{"formula": "MgCdPbHgSe4", "sg": "I-4", "xc": "PBE0", "calculated band-gap energy [eV]": 2.27}
{"formula": "WCo2Ni", "sg": "P4/mmm", "case": "+1.2% uniaxial strain parallel to [001]", "xc": "BEEF-vdW", "calculated band-gap energy [eV]": 0.00}
{"formula": "GaVO4 (gallium orthovanadate)", "sg": "Cmcm", "case": "-1.5% uniaxial strain parallel to [100]", "xc": "rSCAN", "calculated band-gap energy [eV]": 3.62}
{"formula": "L12 ScGa3", "sg": "Pm-3m", "xc": "GGA-PBEsol", "calculated band-gap energy [eV]": 0.00, "experiment": "band gap 0 eV (a metal, no gap)"}